Calculated properties

- Cd₅HgS₆ (P3m1, No. 156), shear strain of +1.12% between the [0001] and [112̄0] directions: GLLB-SC electron effective mass 0.15 electron masses
- CsNbWO6 (Imma), +1.5% biaxial strain in the (100) plane: PET-OMat-S (machine-learned potential) energy relative to the unstrained cell 5.666 meV/atom, mean in-plane stress, positive in tension 3.662 GPa
- MAX-phase Nb₂CGa: WC theoretical band gap 0.00 eV
- ScRe₆Sn₆ (P6/mmm, No. 191): GGA-PBE theoretical band gap 0.00 eV
- K₂Mg₂PSb (P3m1, No. 156): PET-MAD-S 1.6 (machine-learned potential) lowest optical phonon at the zone centre (negative if imaginary) 34.85 cm⁻¹
- Co₃PtGeSi₃ (R3, No. 146): SevenNet-l3i5 (machine-learned potential) volume 12.2 Å³ per atom
- Zn2Ga3AlO8 (R-3m), -1.5% biaxial strain in the (0001) plane: HSE06@PBE theoretical band gap 4.74 eV
- Bi₈Se₃Te (P3m1, No. 156): r²SCAN+D3(BJ) lattice constant a 4.266 Å, lattice constant c 24.20 Å, density 8.866 g/cm³, mean distance to the nearest neighbour 3.017 Å
- HfSn₃S₈ (R3̄m, No. 166): B3LYP theoretical smallest direct gap 1.998 eV
- B₂NP (Cm, No. 8), (001) plane strained biaxially by -1.5%: HSE06@PBE theoretical band gap 1.40 eV
- MgZnO₂ (R3̄m, No. 166), uniaxial strain ε = +2.4% along [0001]: GGA-PBE theoretical band gap 2.25 eV; vs experimental value: Mg0.5Zn0.5O (alloy): band gap 4.5 eV (film)
- GeS, ultrathin sheet, uniaxial Δa/a_0 = +1.5%, with a the shortest lattice vector: HSE06@PBE theoretical smallest direct gap 2.640 eV
- rutile VO₂, 10 GPa: PET-OMAD-S (machine-learned potential) volume 9.1 Å³ per atom; vs experimental value: VO2 (P42/mnm) at ambient pressure: volume 9.77 Å³/atom (diffraction)
- Ti2VMoN2 (Imm2), -1% uniaxial strain along [010]: GGA-PBEsol density of states within about 0.2 eV of the Fermi level 0.774 states/eV per atom, energy relative to the unstrained cell 1.546 meV/atom, uniaxial stress, positive in tension -3.857 GPa
- HfZrO₄ (P4̄m2, No. 115), uniaxial strain ε = -1.6% along [110]: WC theoretical band gap 4.21 eV
- In₂Ga₂As₃Sb (Cm, No. 8), (001) plane strained biaxially by -1.5%: GGA-PBEsol volume 26.3 Å³ per atom
- cubic InN, (001) plane strained biaxially by -2%: PET-OMat-S (machine-learned potential) (remark: without LO-TO splitting) highest zone-center phonon 457 cm⁻¹; vs experimental value: InN (F-43m): highest zone-centre phonon 457 cm⁻¹ (film, Raman scattering)
- PtPdRu2Si4 (Pm): MACE-MPA-0 (machine-learned potential) bulk modulus 177 GPa
- InHF₂ (P4/mmm, No. 123), (001) plane strained biaxially by +3%: PET-OMAD-S (machine-learned potential) energy relative to the unstrained cell 21.11 meV/atom, mean in-plane stress, positive in tension 6.377 GPa
- Fe₂IrNi₅ (I4/mmm, No. 139), 8 GPa: GGA-PBE (remark: doubtful) density of states within about 0.2 eV of the Fermi level 0.817 states/eV per atom
- Pb4Sn2Ta2O13 (Imm2): optB88-vdW formation energy -2.14 eV per atom
- In₆AlP₃Sb₄ (R3m, No. 160): PET-OMat-S (machine-learned potential) bulk modulus 44 GPa
- MgZn₅O₆ (R3, No. 146): GGA-PBEsol elastic Debye temperature 409.9 K
- KLiTaNbO₆ (R3, No. 146): LDA formation energy -2.95 eV per atom